* V2MoO8 [Cmm2], -0.75% uniaxial strain along [100]: TASK electron effective mass 1.08 m_e
* wurtzite ZnS [P63mc], +1.2% shear strain between [1-100] and [11-20]: PBEsol+D3(BJ) electron effective mass 0.16 m_e [experiment: unstrained ZnS (P63mc): electron mass = 0.28 m_e (experimental value quoted from Madelung's 1992 compilation)]
* monoclinic silver carbonate, uniaxial strain ε = +0.75% along [100]: LAK electron effective mass 0.66 m_e
* ordered CuIn0.5Al0.5O2 [P2/m], at 3 gigapascals: LDA electron effective mass 0.58 m_e
* InCuSiTe4 [I-4]: PBEsol electron effective mass 0.48 m_e
* ordered NbReS3.5Te0.5 [Pm]: HSE06+D3(BJ) electron effective mass 0.56 m_e
* scandium oxyiodide (ScOI) [C2/m]: SCAN+rVV10 electron effective mass 1.55 m_e
* CsRbPtCl4Br2 [I-4m2]: PBEsol electron effective mass 0.63 m_e